DFT results

| Crystal | Symmetry | Case | Functional | Remark | Result | measured |
|---|---|---|---|---|---|---|
| WFeB(101) slab | Pnma, no. 62 | - | r2SCAN | - | surface energy 3.2 J/m2 | - |
| PdAg6 | R-3m, no. 166 | - | r2SCAN | - | formation enthalpy 0.0 eV atom⁻¹ | - |
| Y16Bi15CrO48 | P1, no. 1 | - | r2SCAN | - | bulk modulus B0 48 GPa | - |
| Ca2LaGa4 | Immm, no. 71 | - | r2SCAN | - | total magnetic moment per atom 0.0 μB/atom | - |
| La4AsS3 | I4/mmm | - | r2SCAN+rVV10 | - | bulk modulus B0 83 GPa | - |
| CoNi4 | R-3m, no. 166 | - | r2SCAN | - | bulk modulus B0 220 GPa | - |
| orthorhombic copper germanium selenide | - | - | r2SCAN | - | mean atomic volume 22 Å³ per atom | Cu2GeSe3 (Cc): volume 21.48 Å³/atom (293 K, diffraction) |
| Cd2Zn2Te3Se | C2, no. 5 | lithium interstitial (Li_i) | r2SCAN | - | volume change on inserting one Li atom 20.1 Å³; difference in total cell magnetic moment (with minus without one interstitial Li atom) 0.00 Bohr magnetons | - |
| CrAsO4 (chromic arsenate) | Pnma, no. 62 | - | HSE06 | - | calculated band gap Eg 4.3 eV | - |
| Ti10CuSn6 | P-31m, no. 162 | - | r2SCAN | the magnetic order is undecided | largest atom-resolved magnetic moment 0.64 Bohr magnetons; magnetization 0.00 T; abs((N_↑ − N_↓)/(N_↑ + N_↓)) at EF 0.00 %; energetic preference for ferromagnetism over the lowest-lying alternative ordering -3 meV per magnetic atom | - |
| La2SnO5 | Pnma, no. 62 | - | r2SCAN | - | mean surface energy of the equilibrium morphology 0.91 J/m2; area fraction of the dominant facet family in the Wulff shape 53 %; equilibrium crystal shape (ECS) flatness 1.2; degree of elongation of the equilibrium particle shape 1.22; equilibrium morphology sphericity 0.88; energy of formation for a particle 5 nanometres in size -2.910 eV atom⁻¹ | - |
| Zr5TiN6(310) slab | Cmcm, no. 63 | - | r2SCAN | - | surface energy 2.1 J/m2 | - |
| Ta3Al2C | P4132, no. 213 | - | HSE06 | - | calculated band gap Eg 0.0 eV | - |
| ordered In0.75Ga0.25Sb(102) slab | I-42m, no. 121 | - | RPBE | relaxed again to a volume 9% larger than its try's | E_ads(C) from RPBE 4.57 eV | - |
| Sc5Pt2 | Ibam, no. 72 | - | r2SCAN | - | total magnetic moment per atom 0.0 μB/atom | - |
| Ca2ZnBi2(010) slab | Cmc21, no. 36 | - | r2SCAN | - | r2SCAN-calculated energy of nondissociative adsorption of H2 -0.12 eV | - |